DFT results

With G0W0@r²SCAN, plus r²SCAN's shift by spin-orbit coupling, we obtain for Li4GeS4 (space group Pnma) (on the r2SCAN structure) a calculated smallest direct gap of 4.62 eV. In the lab, it shows a band gap of 4.13 eV (orthorhombic).

With r²SCAN+D3, we obtain for tetragonal TlInSe2 an average volume per atom of 28.0 Å3/atom. Experimentally, it has a volume of 27.90 Å³/atom (diffraction).

With OFR2, we obtain for CdI2-type PdTe2 an average volume per atom of 24.2 Å3/atom. Experimentally, PdTe2 (P-3m1) has a volume of 23.90 Å³/atom (113 K, diffraction).

With vdW-DF2, we obtain for hexagonal Sc-Al compound Sc2Al (space group #194) a lattice constant a of 4.928 Å and a c-axis length of 6.206 Å. Experiment gives Sc2Al (P63/mmc) a = 4.888, c = 6.166 Å (Ni2In type, powder, X-ray diffraction).

With r2SCAN meta-GGA, we obtain for 3C-GaP an ε_inf of 9.19. In the lab, GaP (F-43m) shows an electronic permittivity of 9.08.

With r²SCANh, we obtain for BaSm2CuO5 (space group Pnma) (remark: 4f levels left out) a calculated smallest direct gap of 3.01 eV.

With MS2, we obtain for triclinic Tl4Ta2S11 (thallium tantalum sulfide) (space group #2) an average volume per atom of 26.4 Å3/atom. Measurements on Tl4Ta2S11 (P-1) find a volume of 25.74 Å³/atom (diffraction).

Calculations on cubic CdO (cadmium oxide) (space group #225) with vdW-DF-cx yield a P-wave velocity of 5.05 km/s, a vT of 2.45 km/s and a T_Debye of 349 K. When it is measured, the Debye temperature is 415 K (cubic).

With revPBE+D3, we obtain for Heusler Ru2HfSn an average volume per atom of 16.1 Å3/atom.

Calculations on orthorhombic BiO(IO3) (space group #29) with r²SCAN0 yield an E_f of -0.67 eV/atom.

Calculations on Ba(N3)2 (space group P21/m) with revPBE+D3 yield an average volume per atom of 16.8 Å3/atom.

With BLYP, we obtain for monoclinic Sr2YNbO6 (strontium yttrium niobium oxide) (space group #14) a calculated smallest direct gap of 3.34 eV. When Sr2YNbO6 (P21/c) is measured, the band gap is 3.9 eV (powder, diffuse reflectance).

Calculations on C15 CaAl2 (space group Fd-3m) with DFT-LDA yield an elastic tensor component C33 of 125 GPa, an elastic tensor component C44 of 45.5 GPa and an elastic tensor component C66 of 45.5 GPa.

With DFT (PBE), we obtain for orthorhombic BaEr2ZnO5 (barium erbium zinc oxide) (space group #62) an E_f of -2.89 eV/atom.

Calculations on YAG (Y3Al5O12) (space group #230) with HSEsol yield a highest vibrational frequency at Γ including longitudinal-transverse optical splitting of 883 cm^-1.

With BLYP, we obtain for monoclinic Cs3Nb2AsSe11 (space group #9) an E_f of -0.80 eV/atom.

With rVV10, we obtain for ferroelectric LiNbO3 an E_f of -2.78 eV/atom. As measured, it has a formation enthalpy of -1342 kJ/mol, or -2.782 eV/atom (rhombohedral, powder, 298 K, oxide melt solution calorimetry with thermochemical cycle).

Calculations on orthorhombic PdS2 (space group #61) with BEEF-vdW yield an E_f of -0.25 eV/atom. Measurements on it find a formation enthalpy of -78.211 kJ/mol (298 K).

Calculations on monoclinic CaFeSi2O6 (space group #15) with DFT (PBE) yield an elastic tensor component C33 of 226 GPa, an elastic tensor component C44 of 48.8 GPa and an elastic tensor component C66 of 54.5 GPa.

Calculations on YLF (LiYF4) with PBE+D3 yield a calculated electronic band gap of 8.07 eV. Measurements on it find a band gap of 10.0 eV (scheelite).

With HSE06 with spin-orbit coupling, we obtain for skutterudite CoAs3 (single point on the r2SCAN geometry) a calculated smallest direct gap of 0.64 eV. In experiments on it, the band gap is 0.25 eV (skutterudite, approximate).

Calculations on orthorhombic Cr7C3 with MS2 yield an E_f of 0.08 eV/atom. Experiment gives Cr7C3 (Pnma) a formation enthalpy of -149.2 kJ/mol (298 K, adiabatic oxygen combustion calorimetry).

Calculations on AlB2-type MnB2 with r²SCAN0 yield an E_f of -0.18 eV/atom. Experiment gives MnB2 (P6/mmm) a formation enthalpy of -94.2 kJ/mol (298 K).

With vdW-DF-cx, we obtain for monoclinic Na2IrO3 (sodium iridium oxide) (space group #12) a μ_spin(Ir) of 0.45 Bohr magnetons. In the lab, it shows an ordered moment of 0.22 μB (for Ir, at a low temperature, by neutron diffraction, on a single crystal).